| crystal | space group | case | method | remark | result | experiment |
|---|---|---|---|---|---|---|
| Cr2SbTe | P-6m2 | +2.4% biaxial strain in the (0001) plane, other dimensions held | hybrid DFT (HSE06) | - | highest spin moment of any atom 3.805 μB | - |
| ilmenite-type NaNbO3 | R-3 | - | DFT-PBE | - | V/N 13.3 Å^3/atom | volume = 12.83 Å³/atom (diffraction) |
| rhombohedral AlBiO3 | R3c, No. 161 | applied [0001]–[1-100] shear of +5.4% | HSE06@PBE | - | calculated band gap 3.95 eV | - |
| orthorhombic SnZnMgO4 | Imma, No. 74 | - | DFT-PBEsol | without LO-TO splitting | highest phonon wavenumber at q = 0 (without LO–TO splitting) 687 cm⁻¹ | - |
| rhombohedral NbSiC2 | R3m, No. 160 | - | DFT-PBEsol | - | density 4.957 g cm⁻³; average nearest-neighbor distance 1.954 angstrom; a-axis lattice constant 3.185 angstrom; lattice parameter c 16.58 angstrom; mean Nb-site bond distance (CN = 4) 2.073 angstrom | - |
| trigonal magnesium phosphide (Mg3P2) | P-3m1, No. 164 | - | DFT (r2SCAN) | - | V/N 19.3 Å^3/atom | Mg3P2 (Pn-3m): volume = 20.75 Å³/atom (diffraction) |
| trigonal selenium (Se) | P3121, No. 152 | (0001) biaxial strain, ε = -2% | PBE+D3(BJ) | - | V/N 23.7 Å^3/atom | unstrained Se (P3121): volume = 27.26 Å³/atom (diffraction) |
| rock-salt nickel monoxide | - | - | DFT-PBEsol | not the ground state | V/N 8.7 Å^3/atom | volume = 9.11 Å³/atom (diffraction) |
| hexagonal WAsBr | P-6m2, No. 187 | - | DFT (r2SCAN) | - | electronic DOS in a window of about ±0.2 eV centered on the Fermi energy 0.683 states/eV per atom | - |
| cubic FeBaO3 | - | - | PW91 | - | electronic DOS in a window of about ±0.2 eV centered on the Fermi energy 0.230 states/eV per atom; spin polarisation of the electronic states near the Fermi level -23.42 %; highest spin moment of any atom 2.803 μB | - |
| HoTiCo11 | Imm2 | - | DFT-PBE | - | V/N 12.4 Å^3/atom | - |
| trigonal Ga3AlN4 | P3m1, No. 156 | -0.75% [11-20] uniaxial strain | PET-OMAD-S (machine-learned potential) | - | min. optical phonon freq. at Γ (imag. as negative) 101.4 cm⁻¹ | - |